DFT results

With HSE06, we obtain for 4H-germanium (+3% shear strain between [11-20] and [1-100]) an optical absorption threshold at 10 per micron of 2.010 eV, a 589 nm extinction coefficient of 0.616, a refractive index n (λ = 193 nm) of 1.188 and a 193 nm extinction coefficient of 2.872. When unstrained Ge (diamond, Fd-3m) is measured, the refractive index is 4.02 (298 K).
Calculations on ordered In₀.₇₅Ga₀.₂₅As₀.₅Sb₀.₅ (Amm2) with r2SCAN yield a formation enthalpy of -0.28 eV atom⁻¹.
With r2SCAN, we obtain for Ag₃TlHfS₄ (P4̄3m) a cell volume per atom of 27.2 Å³ per atom.
With LDA, we obtain for Cs₂RbAsF₆ (Fm3̄m) a theoretical minimum direct band gap of 4.380 eV.
With r2SCAN, we obtain for CuAgSbO₃ (Pc) an electron band mass of 1.95 m0.
With PBEsol, we obtain for CsCl-type PdAl (+0.5% uniaxial strain along [111]) a D(E) averaged from about 0.2 eV below to about 0.2 eV above E_F of 0.317 states/eV per atom, a mean carrier speed at the Fermi energy of 10.41 10⁵ m/s, an energy relative to the unstrained structure of 0.202 meV atom⁻¹ and a uniaxial tensile stress (negative in compression) of 1.129 GPa.
Calculations on C₁₀Br₈ (P2₁/c) with rVV10 yield a cell volume per atom of 21.0 Å³ per atom. Measurements on C10Br8 (Pbcn) find a volume of 20.44 Å³/atom (100 K, diffraction).
With GLLB-SC, we obtain for K₂PdHg₂Cl₈ (C2/m) (remark: doubtful) an electron band mass of 2.35 m0.
With B1WC, we obtain for ordered In₀.₆Ga₀.₄P₀.₈As₀.₂ (I4̄m2) (at 3 GPa) a theoretical bandgap energy of 1.61 eV.
Calculations on 2H β-gallium selenide (+0.5% uniaxial strain along [0001]) with SevenNet-0+D3(BJ) (machine-learned potential) yield an energy relative to the unstrained structure of 0.078 meV atom⁻¹ and a uniaxial tensile stress (negative in compression) of 0.199 GPa.
With PBEsol, we obtain for Ga3AlPAs3 (P3m1) (+1% biaxial strain in the (10-10) plane) a cell volume per atom of 22.4 Å³ per atom.
Calculations on LiUFe₄Sb₄ (Cmmm) with TASK yield a total magnetic moment per atom of 1.32 μB/atom.
With mBJ, we obtain for 15R-silicon carbide (R3m) (-0.8% uniaxial strain along [1-100]) an electron band mass of 0.39 m0. In the lab, unstrained SiC (15R, R3m) shows an electron mass of 1 m_e.
With PBEsol, we obtain for Pd2GeSi (Pmc21) (on the lattice of Ni2GeSi) a D(E) averaged from about 0.2 eV below to about 0.2 eV above E_F of 0.215 states/eV per atom.
Calculations on NaAgCdSeS (P3m1) (+3% uniaxial strain along [1-100]) with PBEsol yield a cell volume per atom of 22.5 Å³ per atom.
Calculations on Y₅AgSe₈ (I4̄) (+2.25% shear strain between [001] and [100]) with HSE06 yield an optical absorption threshold at 10 per micron of 2.978 eV, a reflectance at 589 nm of 26.78 %, a refractive index n (λ = 589 nm) of 3.145, a 589 nm extinction coefficient of 0.000, a refractive index n (λ = 193 nm) of 1.954 and a 193 nm extinction coefficient of 1.998.
Calculations on KPdF₆ (R3̄m) (-3.6% uniaxial strain along [1-100], other dimensions held) with r2SCAN yield a D(E) averaged from about 0.2 eV below to about 0.2 eV above E_F of 1.002 states/eV per atom, an energy relative to the unstrained structure of 4.821 meV atom⁻¹ and a uniaxial tensile stress (negative in compression) of -2.633 GPa.
Calculations on C₄H₄GaI₃N₂ (P1̄) (-3.6% biaxial strain in the (010) plane) with HISS+SOC yield a theoretical minimum direct band gap of 3.473 eV.
With r2SCAN, we obtain for MgCdRh8Zn4Ge2 (I4/mmm) a C33 of 256.8 GPa, a C44 of 98.73 GPa, an isotropic Poisson ratio (VRH) of 0.302, a polycrystalline longitudinal sound velocity of 5.396 km/s, a v_t (polycrystal) of 2.872 km/s and a θ_D from the mean sound velocity of 397.6 K.
Calculations on SrSn₃Ti₄O₁₂ (Amm2) (at 12 GPa) with r2SCAN yield a theoretical minimum direct band gap of 1.061 eV.
With PBEsol, we obtain for orthorhombic SrCuO₂ (+2.25% shear strain between [001] and [100]) a D(E) averaged from about 0.2 eV below to about 0.2 eV above E_F of 0.170 states/eV per atom, an energy relative to the unstrained structure of 0.775 meV atom⁻¹ and a σ_shear of 0.781 GPa.
Calculations on InNiSb (F4̄3m) with r2SCAN yield a D(E) averaged from about 0.2 eV below to about 0.2 eV above E_F of 0.345 states/eV per atom, a mean carrier speed at the Fermi energy of 7.480 10⁵ m/s, a VRH shear modulus G of 37.28 GPa, an isotropic Young's modulus in the Voigt–Reuss–Hill (VRH) scheme of 98.79 GPa, a C11 of 153.9 GPa and a C12 of 64.11 GPa.
With MS0, we obtain for ordered Cs₀.₅Rb₀.₅BrCl₂ (R3̄m) a theoretical bandgap energy of 3.05 eV.
With PBEsol, we obtain for CdPb₄S₃Se₂ (I4/mmm) a VRH shear modulus G of 25.35 GPa, an isotropic Young's modulus in the Voigt–Reuss–Hill (VRH) scheme of 65.39 GPa, a C11 of 88.13 GPa, a C12 of 51.25 GPa and a C13 of 15.70 GPa.